DFT results

MACE-MPA-0 (machine-learned potential) gives YIn2N3 (#164) a G_VRH of 79.32 GPa, a Young's modulus E in the Hill approximation of 202.1 GPa, an elastic tensor component C11 of 273.4 GPa, an elastic tensor component C12 of 98.46 GPa, an elastic tensor component C13 of 77.82 GPa and an elastic tensor component C33 of 287.4 GPa. GGA-PBEsol predicts that In2Al3As5 (#5) ((001)-plane biaxial strain: -1.5%) has a unit cell dimension a of 12.84 Å, a lattice parameter b of 5.752 Å, a c-axis length of 9.167 Å, a crystal density of 4.662 g/cm3, a mean nearest-neighbour distance of 2.477 Å and a minimum first-shell coordination distance d_min of As of 2.440 Å. GGA-PBE predicts that Ga3P2As (#9) ((001)-plane biaxial strain: -1%) has an electron effective mass m* of 0.07 mₑ. GGA-PBE predicts that YScInN3 (P3m1) has a lowest optical-branch frequency at the BZ center (negative for an imaginary mode) of 99.05 cm⁻¹, a mean electronic dielectric constant ε∞ of 9.355, a long-wavelength refractive index n∞ averaged over polarisation directions of 3.059 and a birefringence (ne − no) of -0.057. r²SCAN gives face-centered cubic Au a D(E) averaged from about 0.2 eV below to about 0.2 eV above EF of 0.271 states/eV per atom, a mean Fermi speed of 14.19 10⁵ m/s, a G_VRH of 18.57 GPa, a Young's modulus E in the Hill approximation of 53.58 GPa, an elastic tensor component C11 of 170.6 GPa and an elastic tensor component C12 of 148.6 GPa. Experimentally, it has a shear modulus of 28 GPa (hard), a Young's modulus of 80 GPa (fcc, 298 K), a C11 of 194 GPa (single crystal) and a C12 of 162.98 GPa (single crystal, 296.5 K). GGA-PBEsol predicts that a freestanding sheet of MoSSe (uniaxial strain of +1.5% in the sheet plane, transverse to the shortest primitive vector) has a strain energy per atom of 2.314 meV atom⁻¹ and a uniaxial stress (tension positive) of 1.769 N/m. r²SCAN predicts that In3GaP4 (#8) ((001)-plane biaxial strain: -1.5%) has a hole effective mass (harmonic mean over directions) of 0.217 mₑ. DFT-LDA gives Nb2Mo4IrPt (#6) a Debye temperature from elastic wave velocities of 378.5 K. GGA-PBE predicts that Al5P3Sb2 (#160) has an E_form of -0.36 eV per atom. PET-OMat-S (machine-learned potential) gives Heusler LuCu2In an E_form of -0.32 eV per atom. r²SCAN gives TiTa2NbSi8 (Pmm2) a unit cell dimension a of 3.537 Å, a lattice parameter b of 3.567 Å, a c-axis length of 14.02 Å, a crystal density of 6.829 g/cm3 and a mean nearest-neighbour distance of 2.509 Å. SevenNet-l3i5 (machine-learned potential) gives InGaAl4N6 (#8) (uniaxially strained by -2.25% along [010], zero transverse strain) a strain energy per atom of 5.990 meV atom⁻¹ and a σ (uniaxial, tension positive) of -7.476 GPa. SevenNet-0 (machine-learned potential) predicts that TaMoW2 (P2/m) has an incompressibility of 262 GPa. PET-MAD-S 1.6 (machine-learned potential) gives PbCdSSe (P3m1) a lowest optical-branch frequency at the BZ center (negative for an imaginary mode) of 12.38 cm⁻¹. PBE+D3(BJ) gives WSeS (#187) ((0001)-plane biaxial strain: +1.2%) a mean atomic volume of 19.0 Å³ per atom. PET-OMat-S (machine-learned potential) gives Zr2W3N5 (#139) a lowest optical-branch frequency at the BZ center (negative for an imaginary mode) of -201.9 cm⁻¹. SevenNet-l3i5 (machine-learned potential) gives BiIn2GaO6 (R3) (remark: without LO-TO splitting) an ω_max(Γ) of 565 cm⁻¹. DFT-LDA gives TiSi3O8 (R3m) (+1.12% shear strain between [0001] and [1-100]) a mean nearest-neighbour distance of 1.622 Å, a minimum first-shell coordination distance d_min of Si of 1.598 Å and a largest Si–ligand distance in the first coordination shell of 1.626 Å. GW (G0W0@PBE) gives MoWS4 (#187) (+2% equibiaxial strain in (0001), other strain components zero) a calculated E_gap of 1.14 eV. When unstrained MoWS4 (alloy, P63/mmc) is measured, the band gap is 1.4 eV (photoluminescence at ambient conditions). rev-vdW-DF2 gives SnTiMoSe6 (#8) an average distance from the Se site to its 3 nearest neighbors of 2.624 Å. PET-OMat-S (machine-learned potential) gives AlPO4 (#82) a mean atomic volume of 16.1 Å³ per atom. Experiment gives AlPO4 (P3121) a volume of 12.89 Å³/atom (diffraction). PBE+U gives NaMnO2 (#2) (uniaxially strained by +1% along [001]) a largest on-site spin moment of 3.855 μ_B. As measured, unstrained NaMnO2 (P-1) has an ordered moment of 2.92 μB (for Mn, neutron powder diffraction). GGA-PBEsol gives Pb2TiSnO6 (#99) ((110)-plane biaxial strain: +1.2%) (remark: doubtful) an electron effective mass m* of 0.74 mₑ. GGA-PBE gives a freestanding sheet of Pt3Te2 (+2% in-plane biaxial strain) a mean nearest-neighbour distance of 2.654 Å, a thickness t measured between outermost atomic centres of 5.117 Å, a minimum first-shell coordination distance d_min of Te of 2.558 Å and a largest Te–ligand distance in the first coordination shell of 2.797 Å. GGA-PBE predicts that AlTa2IrCo8 (#8) has an average distance from the Al site to its 12 nearest neighbors of 2.569 Å. SevenNet-0 (machine-learned potential) predicts that Sr2ZrNbO6 (#123) (remark: without LO-TO splitting) has an ω_max(Γ) of 692 cm⁻¹. PET-MAD-S 1.6 (machine-learned potential) gives Pb3Sn2Se2Te3 (I4mm) (+3% uniaxial strain along [110]) a strain energy per atom of 6.613 meV atom⁻¹ and a σ (uniaxial, tension positive) of 2.428 GPa. r²SCAN gives Si (Ia-3) (remark: without LO-TO splitting) an ω_max(Γ) of 454 cm⁻¹. Experimentally, Si (Fd-3m) has a highest zone-centre phonon of 520 cm⁻¹ (Raman scattering). PW91 predicts that a freestanding sheet of Sn4S5Se3 (uniaxial strain of -1% in the sheet plane, transverse to the shortest primitive vector) (remark: doubtful) has an ionization potential (IP) of 6.10 eV. GGA-PBEsol predicts that CdZn2O3 (#8) (uniaxially strained by +1.5% along [100]) has a unit cell dimension a of 12.35 Å, a lattice parameter b of 3.316 Å, a c-axis length of 8.014 Å, a crystal density of 6.088 g/cm3, a mean nearest-neighbour distance of 2.005 Å and a minimum first-shell coordination distance d_min of Zn of 1.951 Å. r²SCAN predicts that tetragonal ZrH2 has a D(E) averaged from about 0.2 eV below to about 0.2 eV above EF of 0.196 states/eV per atom, a mean Fermi speed of 4.661 10⁵ m/s, a G_VRH of 27.25 GPa, a Young's modulus E in the Hill approximation of 76.75 GPa, an elastic tensor component C11 of 232.2 GPa and an elastic tensor component C12 of 97.04 GPa. GGA-PBEsol gives TaW6Mo (#10) ((001)-plane biaxial strain: +1%) a D(E) averaged from about 0.2 eV below to about 0.2 eV above EF of 0.423 states/eV per atom, a strain energy per atom of 4.664 meV atom⁻¹ and an average in-plane stress (tensile positive) of 4.965 GPa.